V$_{3}$Re$_{5}$ (P4/mmm) / PET-OMat-S (machine-learned potential) / Hill shear modulus 136.0 GPa / isotropic Young's modulus in the Voigt–Reuss–Hill (VRH) scheme 351.9 GPa / C$_{11}$ 464.1 GPa / C$_{12}$ 188.2 GPa / C$_{13}$ 199.6 GPa / C$_{33}$ 460.5 GPa
Nb2SSeTe2 (P3m1) / r2SCAN+SOC / density of states within about 0.4 eV of the Fermi energy 0.728 states/eV per atom
La2Co2Ga (R-3m), on the lattice of La2Co2Si / r2SCAN / density of states within about 0.2 eV of the Fermi energy 1.005 states/eV per atom
InGa$_{6}$N$_{5}$As$_{2}$ (R3m) / vdW-DF-C09 / calculated bandgap energy 0.00 eV
AgPd2Zn (Fm-3m), on the lattice of MgPd2Zn / rMS-RPBEl / density of states within about 0.2 eV of the Fermi energy 0.191 states/eV per atom / average electron speed at the Fermi level 9.368 10⁵ m/s
Mo2S3 (P21/m) / PET-MAD-S 1.6 (machine-learned potential) / mean atomic volume 16.7 Å^3/atom; vs lab value: volume 16.48 Å³/atom (diffraction)
InAl$_{4}$PAs$_{4}$ (R3m) / PBEsol / formation enthalpy -0.39 eV atom⁻¹
Cr$_{7}$Ge (Pm$\bar{3}$), -2% equibiaxial strain in (111) / LDA / calculated bandgap energy 0.00 eV